First-principles data

| Compound | Space group | Functional | V/N [Å3/atom] | measured |
|---|---|---|---|---|
| orthorhombic BaAg2SiO4 | I222 | r2SCANh | 14.6 | - |
| Sc3Mg7N2 | P63/mmc | r²SCAN | 19.1 | - |
| orthorhombic Y2TeS2 | Immm | r2SCAN+rVV10 | 29.9 | - |
| tetragonal Ba4GaAl5MoO16 | I-4m2 | PBEsol | 16.9 | - |
| trigonal Cu5Zn3FeS9 | P31m | r²SCAN | 18.2 | - |
| rhombohedral Li2YScCO2 | R3m | r²SCAN | 11.4 | - |
| trigonal SrMg5P4 | P-3m1 | r²SCAN | 21.2 | - |
| monoclinic CsCuHfTe3 | P2_1/m | r2SCAN+rVV10 | 32.8 | - |
| Y3Zn2Al2Ge4As | P2/m | r²SCAN | 21.1 | - |
| orthorhombic FeCo2Ni3Pt3 | Pmmm | r²SCAN | 12.6 | - |
| tetragonal Bi2OSe2 | P4/nmm | r2SCAN+rVV10 | 23.9 | - |
| monoclinic Ca2AgNi2(AsO4)3 | P2_1/c | r2SCAN+U | 12.4 | - |
| DySF | P4/nmm | r2SCAN+rVV10 | 15.9 | - |
| tetragonal CsBa5Ta4Nb2O18 | P4/mmm | r²SCAN | 13.8 | - |
| rhombohedral Fe3RuO6 | R3 | r2SCAN+U | 10.4 | - |
| tetragonal ScRu4Ga4 | I4/mmm | r²SCAN | 15.5 | - |
| orthorhombic PbPdO2 | Imma | r2SCAN+rVV10 | 14.9 | volume = 15.05 Å³/atom (diffraction) |
| orthorhombic LaY4Te6 | Cmcm | r2SCAN+rVV10 | 31.1 | - |
| orthorhombic CaY2BiTe2 | Immm | r2SCAN+rVV10 | 30.6 | - |
| orthorhombic RuIr2ZnGa2SnGe | Pnn2 | r²SCAN | 15.7 | - |
| orthorhombic Pb2Bi2Ti4O13 | Imm2 | HSE06 | 12.9 | - |
| CsNaGd2S4 | R-3m | r2SCAN+rVV10 | 26.0 | - |
| monoclinic Ba2PbSc2S6 | C2/c | r²SCAN | 25.1 | - |
| monoclinic SnMo2O8 | P2_1/c | vdW-DF3-opt2 | 12.2 | - |
| cubic In2Ge2O7 | Fd-3m | r²SCAN | 10.5 | In2Ge2O7 (C2/m): volume = 12.54 Å³/atom (diffraction) |
| tetragonal Bi2PoO2 | I4/mmm | r²SCAN | 21.1 | - |
| monoclinic Cs3SrSiS4I | P2_1 | r²SCAN | 35.9 | - |
| orthorhombic La2Ti5O13 | Pba2 | r²SCAN | 11.5 | - |
| monoclinic TbScSe2 | C2/m | r²SCAN | 22.2 | - |
| rhombohedral Ba2PbTaO6 | R-3 | LDA | 14.9 | - |
| tetragonal La3Pd7Au2 | P4/mmm | r2SCAN+rVV10 | 18.8 | - |
| monoclinic CsScBr4 | P2_1/c | HSE06 | 40.4 | - |